Simulation summary

the lanthanum palladium zinc silicide LaPdZn2Si (Imm2, no. 44) was studied in r²SCAN, where its electronic DOS in a window of about ±0.2 eV centered on the Fermi energy equals 0.462 states/eV per atom.
Within LDA (VWN), FeB-type manganese monoboride is found to have an electronic DOS in a window of about ±0.2 eV centered on the Fermi energy of 0.686 states/eV per atom, a DOS spin polarization near E_F of 35.60 % and a max. atomic spin moment m_s of 1.793 μ_B.
Within r²SCAN, TaW5Mo4 (P4/mmm) (+1.5% biaxial strain in the (001) plane) (remark: doubtful) is found to have an electronic DOS in a window of about ±0.2 eV centered on the Fermi energy of 0.507 states/eV per atom.
Within WC, the magnesium rhodium phosphide MgRh5P (P4/mmm, no. 123) is found to have an electronic DOS in a window of about ±0.2 eV centered on the Fermi energy of 0.840 states/eV per atom.
Within r²SCAN, Fe3Co3Pt2Ni2 (P4mm) is found to have an electronic DOS in a window of about ±0.2 eV centered on the Fermi energy of 0.611 states/eV per atom, a DOS spin polarization near E_F of -55.99 % and a max. atomic spin moment m_s of 3.021 μ_B.
the lithium calcium silver arsenide Li2CaAg2As2 (R-3m, no. 166) (ε_[0001] = +0.75%, uniaxial) was studied in mBEEF, where its electronic DOS in a window of about ±0.2 eV centered on the Fermi energy equals 0.092 states/eV per atom, its ΔE vs. the undeformed cell equals 0.348 meV/atom and its uniaxial stress (+ tensile, − compressive) equals 0.669 GPa.
Within GGA-PBEsol, the zirconium sulfide Zr5S4 (I4/m, no. 87) (at 20 GPa) is found to have an electronic DOS in a window of about ±0.2 eV centered on the Fermi energy of 0.412 states/eV per atom.
Within HSE06, the iron silicide Fe5Si (P4/mmm, no. 123) is found to have an electronic DOS in a window of about ±0.2 eV centered on the Fermi energy of 0.405 states/eV per atom, a DOS spin polarization near E_F of -40.18 %, a G_VRH of 51.65 GPa, an E_Hill of 134.9 GPa, an elastic constant C11 of 142.3 GPa and an elastic constant C12 of 86.22 GPa.
Sn3S (Pmm2) (+2% biaxial strain in the (001) plane) was studied in vdW-DF-cx (remark: doubtful: the k-mesh, or the interpolation on it, may be too coarse), where its electronic DOS in a window of about ±0.2 eV centered on the Fermi energy equals 0.420 states/eV per atom and its Fermi-surface average of v_F equals 7.309 10⁵ m/s.
Within LDA, the Re-Fe-Al compound ReFe2Al (F-43m, no. 216) (same cell size and shape as MnFe2Al) (remark: doubtful: the run may have ended in a false, metastable or unconverged electronic or spin state) is found to have an electronic DOS in a window of about ±0.2 eV centered on the Fermi energy of 0.785 states/eV per atom and a max. atomic spin moment m_s of 1.490 μ_B.
Within HSE06, Sn4N2TeSe (P-6m2, no. 187) (remark: doubtful) is found to have an electronic DOS in a window of about ±0.2 eV centered on the Fermi energy of 0.365 states/eV per atom.
Within mBEEF, Mn2Au3Al (P4mm) is found to have an electronic DOS in a window of about ±0.2 eV centered on the Fermi energy of 0.274 states/eV per atom, a DOS spin polarization near E_F of -8.99 % and a max. atomic spin moment m_s of 4.184 μ_B.
the barium nickel phosphide Ba2NiP2 (I4/mmm, no. 139) (at 1 GPa) was studied in GGA-PBEsol (remark: doubtful: the average over energy may be far from the value at the Fermi level itself, and can even change the other way), where its electronic DOS in a window of about ±0.2 eV centered on the Fermi energy equals 0.894 states/eV per atom.
Within WC, the Sc-Mn-Cu-Sn compound Sc2MnCuSn4 (Amm2, no. 38) is found to have an electronic DOS in a window of about ±0.2 eV centered on the Fermi energy of 0.548 states/eV per atom, a DOS spin polarization near E_F of 3.37 % and a max. atomic spin moment m_s of 2.276 μ_B.
Within r2SCAN+SOC, the tungsten gallium bromide WGaBr6 (F-43m, no. 216) (same cell size and shape as WGaCl6) is found to have an electronic DOS in a window of about ±0.2 eV centered on the Fermi energy of 0.666 states/eV per atom.
Within LDA+U, BaCuTeO6 (P312) is found to have an electronic DOS in a window of about ±0.2 eV centered on the Fermi energy of 0.564 states/eV per atom.
Within SOGGA, the Nb-Pt compound Nb3Pt2 (I4/mmm, no. 139) is found to have an electronic DOS in a window of about ±0.2 eV centered on the Fermi energy of 0.784 states/eV per atom.
the thallium iron selenide TlFeSe2 (C2/m, no. 12) (uniaxially strained by -3% along [010], zero transverse strain) was studied in vdW-DF (remark: not the ground state; doubtful), where its electronic DOS in a window of about ±0.2 eV centered on the Fermi energy equals 0.687 states/eV per atom.
Pd3Au (Cmmm) was studied in LAK, where its electronic DOS in a window of about ±0.2 eV centered on the Fermi energy equals 1.362 states/eV per atom and its Fermi-surface average of v_F equals 2.758 10⁵ m/s.
CuZnSi2O6 (P3m1, no. 156) was studied in r²SCAN, where its electronic DOS in a window of about ±0.2 eV centered on the Fermi energy equals 0.167 states/eV per atom, its DOS spin polarization near E_F equals -96.20 % and its max. atomic spin moment m_s equals 0.656 μ_B.
Within LDA, the Y-Ga compound YGa2 (I41/amd, no. 141) is found to have an electronic DOS in a window of about ±0.2 eV centered on the Fermi energy of 0.461 states/eV per atom.
Experimentally, MnGe (B20 cubic, P213) has an ordered moment of 1.83 μB (for Mn, 10 K, neutron powder diffraction). manganese monogermanide (MnGe) (Pm-3m, no. 221) was studied in r²SCAN, where its electronic DOS in a window of about ±0.2 eV centered on the Fermi energy equals 0.778 states/eV per atom, its Fermi-surface average of v_F equals 5.139 10⁵ m/s, its DOS spin polarization near E_F equals -59.76 % and its max. atomic spin moment m_s equals 3.920 μ_B.
Within rVV10, the palladium sulfide Pd2S3 (R-3m, no. 166) is found to have an electronic DOS in a window of about ±0.2 eV centered on the Fermi energy of 0.593 states/eV per atom, a G_VRH of 30.60 GPa, an E_Hill of 80.74 GPa, an elastic constant C11 of 128.0 GPa, an elastic constant C12 of 68.48 GPa and an elastic constant C13 of 51.63 GPa.
the lanthanum molybdenum nitride LaMoN2 (R-3m, no. 166) (same cell size and shape as InMoN2) was studied in GGA-PBEsol, where its electronic DOS in a window of about ±0.2 eV centered on the Fermi energy equals 0.528 states/eV per atom and its Fermi-surface average of v_F equals 4.972 10⁵ m/s.
NiAs-type NbS (P63/mmc) (at 2.5 GPa) was studied in MVS, where its electronic DOS in a window of about ±0.2 eV centered on the Fermi energy equals 0.657 states/eV per atom and its Fermi-surface average of v_F equals 5.350 10⁵ m/s.
Within LDA, La2NiVO6 (R-3) (at 4.5 GPa) is found to have an electronic DOS in a window of about ±0.2 eV centered on the Fermi energy of 0.490 states/eV per atom, a DOS spin polarization near E_F of -97.99 % and a max. atomic spin moment m_s of 1.278 μ_B.
the Sc-Au compound ScAu (Pm-3m, no. 221) was studied in LDA, where its electronic DOS in a window of about ±0.2 eV centered on the Fermi energy equals 0.782 states/eV per atom and its Fermi-surface average of v_F equals 5.118 10⁵ m/s.
In the lab, unstrained FePd3 (Cu3Au type, Pm-3m) shows an ordered moment of 2.7 μB (for Fe). L12 FePd3 (uniaxially strained by -2.4% along [110], zero transverse strain) was studied in LDA, where its electronic DOS in a window of about ±0.2 eV centered on the Fermi energy equals 1.042 states/eV per atom, its Fermi-surface average of v_F equals 2.568 10⁵ m/s, its DOS spin polarization near E_F equals -54.54 %, its max. atomic spin moment m_s equals 3.185 μ_B, its ΔE vs. the undeformed cell equals 9.776 meV/atom and its uniaxial stress (+ tensile, − compressive) equals -9.893 GPa.
Cu7Ag (P-6m2) was studied in PBEsol+SOC, where its electronic DOS in a window of about ±0.2 eV centered on the Fermi energy equals 0.349 states/eV per atom.
Ti2PdNiGa4 (Amm2) was studied in WC, where its electronic DOS in a window of about ±0.2 eV centered on the Fermi energy equals 0.659 states/eV per atom.
Within SOGGA, the zinc tin selenide ZnSn2Se3 (Immm, no. 71) is found to have an electronic DOS in a window of about ±0.2 eV centered on the Fermi energy of 0.130 states/eV per atom.
Within LDA, the Sc-Mn compound ScMn5 (P6/mmm, no. 191) (same cell size and shape as ScCo5) is found to have an electronic DOS in a window of about ±0.2 eV centered on the Fermi energy of 1.683 states/eV per atom and a max. atomic spin moment m_s of 0.000 μ_B.